DFT results

DFT (LDA) predicts that AlB<sub>2</sub>P<sub>2</sub>As (space group No. 119) ((001)-plane biaxial strain: -1%) has a calculated energy gap of 0.39 eV.
DFT-HSE06 predicts that Hg<sub>4</sub>S<sub>2</sub>SeTe (space group No. 121) has a calculated energy gap of 0.00 eV.
DFT-HSE06 predicts that LiPbCl<sub>3</sub> (space group No. 6) has a calculated energy gap of 4.61 eV.
DFT-r2SCAN gives In<sub>3</sub>P<sub>2</sub>Sb (space group No. 119) (external pressure of 2 GPa) a calculated energy gap of 0.45 eV.
In experiments on unstrained HgO (montroydite, Pnma), the band gap is 1.9 eV. HSE06+D3(BJ) predicts that cinnabar-type HgO (+4.5% (11-20) biaxial strain, out-of-plane dimension fixed) has a calculated energy gap of 2.93 eV.
DFT-HSE06 predicts that CuZnHgBSe<sub>4</sub> (space group No. 82) (with the lattice vectors of CuZnHgBS<sub>4</sub>) has a calculated energy gap of 1.77 eV.
r2SCAN+rVV10 gives In<sub>3</sub>Ga<sub>3</sub>P<sub>4</sub>Sb<sub>2</sub> (space group No. 156) a calculated energy gap of 0.00 eV.
As measured, ZrSSe (alloy, P-3m1) has a band gap of 1.32 eV (optical absorption). evGW@r2SCAN gives ZrSSe (space group No. 62) a calculated energy gap of 1.52 eV.
Experiment gives unstrained ScPdSi (Pnma) a band gap of 0 eV (a metal, no gap). HISS gives ScPdSi (space group P63/mmc) (on the lattice of LaPdSi) a calculated energy gap of 0.00 eV.
DFT-HSE06 predicts that PtGaSi (space group No. 129) has a calculated energy gap of 0.00 eV.
HISS predicts that Co<sub>2</sub>PtNi (space group No. 139) (-3% (100) biaxial strain, out-of-plane dimension fixed) has a calculated energy gap of 0.00 eV.
DFT-HSE06 predicts that SnPbGe2Si8 (space group P1) (+2.4% biaxial strain in the (010) plane) has a calculated energy gap of 0.51 eV.
PBEsol+D3(BJ) predicts that BaMgO<sub>2</sub> (space group No. 152) has a calculated energy gap of 3.33 eV.
TM gives Ru<sub>2</sub>O<sub>5</sub> (space group No. 12) a calculated energy gap of 0.00 eV.
DFT-PBEsol predicts that Hf<sub>5</sub>ZrGa<sub>3</sub>N<sub>3</sub> (space group No. 8) has a calculated energy gap of 0.00 eV.
DFT-r2SCAN gives MgCO<sub>3</sub> (space group No. 150) (+2% strain along [0001], no Poisson relaxation) a calculated energy gap of 5.50 eV.
Measurements on MgO2 (Pa-3) find an optical gap of 4.41 eV (nanostructure, UV-Vis absorption). DFT-HSE06 predicts that cubic MgO<sub>2</sub> (uniaxial strain ε = -3% along [001]) has a calculated energy gap of 6.53 eV.
DFT-PBEsol predicts that KSe (space group No. 71) has a calculated energy gap of 0.86 eV.
rev-vdW-DF2 gives Pt<sub>4</sub>S<sub>3</sub>Se<sub>5</sub> (space group No. 156) (+3% (0001) biaxial strain, out-of-plane dimension fixed) a calculated energy gap of 0.00 eV.
DFT-HSE06 gives TaV<sub>4</sub>CN<sub>4</sub> (space group No. 156) a calculated energy gap of 0.00 eV.
DFT-PBEsol gives In<sub>4</sub>GaAlN<sub>6</sub> (space group No. 156) a calculated energy gap of 0.25 eV.
rev-vdW-DF2 gives NS (space group No. 14) (external pressure of 6 GPa) (remark: doubtful: a label or description may not fit the structure that was computed) a calculated energy gap of 1.12 eV.
HISS predicts that TiV2RuN2 (space group Imm2) has a calculated energy gap of 0.00 eV.
DFT (LDA) gives CuZr<sub>2</sub>Sb<sub>3</sub> (space group No. 115) a calculated energy gap of 0.00 eV.